Crystal; Symmetry; Case; Method; Bulk modulus [GPa]; expt.
rhombohedral NaNbF₆; #148; -; r2SCAN; 3; NaNbF6 (Fm-3m): bulk modulus 14.6 GPa (high-pressure powder diffraction)
tetragonal LaCo₄B₄; #86; -; PBE; 206; -
tetragonal ThPa₄P₅; #87; -; r2SCAN; 132; -
rhombohedral ScInSe₃; #160; -; r²SCAN+rVV10; 37; -
tetragonal BaCu₂O₂; #141; -; PBE; 67; -
HfPtSn; F-43m; -; r²SCAN+rVV10; 158; -
hexagonal LiLu₃Au₂In₃; #189; -; r2SCAN; 80; -
tetragonal Th₂Sb; #140; -; r2SCAN; 79; -
cubic Sr₂PtSe; #225; -; r²SCAN+rVV10; 56; -
tetragonal UFeNiSi₂; #129; -; r2SCAN; 159; -
hexagonal ZrBeSi; #187; -; r2SCAN; 144; -
orthorhombic MoO₃; #63; no spin; r²SCAN+rVV10; 112; -
CsCdP; P213; -; r²SCAN+rVV10; 34; -
tetragonal YMgSi; #139; -; r2SCAN; 73; -
rhombohedral KInO₂; #166; -; r2SCAN; 101; -
tetragonal TaCoCuAl₄; #123; -; r2SCAN; 148; -
Eu2AlGe2; P4/mbm; -; r2SCAN; 58; -
orthorhombic CeTi₂N₄; #63; -; PBE; 197; -
orthorhombic KIBr₂; #62; -; r²SCAN+rVV10; 15; -
monoclinic CoRhGe₂; #11; no spin; r2SCAN; 169; -
monoclinic AlAsO₃; #14; -; r²SCAN+rVV10; 28; -
rhombohedral LiAl(CO₃)₂; #148; -; r²SCAN+rVV10; 95; -
rhombohedral CdPtF₆; #148; -; r²SCAN+rVV10; 44; -
rock-salt MgS; Fm-3m; -; PBE; 74; bulk modulus 78.9 GPa (powder, high-pressure equation of state)
trigonal Nb₃Co₂Ni₄Ga₃; #164; no spin; PBE; 188; -
trigonal Be₂WMoO₈; #154; -; r²SCAN+U; 15; -
tetragonal HfNb₂Sn; #131; -; PBE; 137; -
hexagonal CePt₂B; #180; -; r2SCAN; 144; -
monoclinic Ba₂Cu₂ThSe₅; #12; -; r²SCAN+rVV10; 50; -
double perovskite Ba₂YSbO₆; -; -; r2SCAN; 144; -
orthorhombic PaON; #62; no spin; r²SCAN+rVV10; 206; -
tetragonal La₂Mo₅O₂N₇; #123; -; r2SCAN; 257; -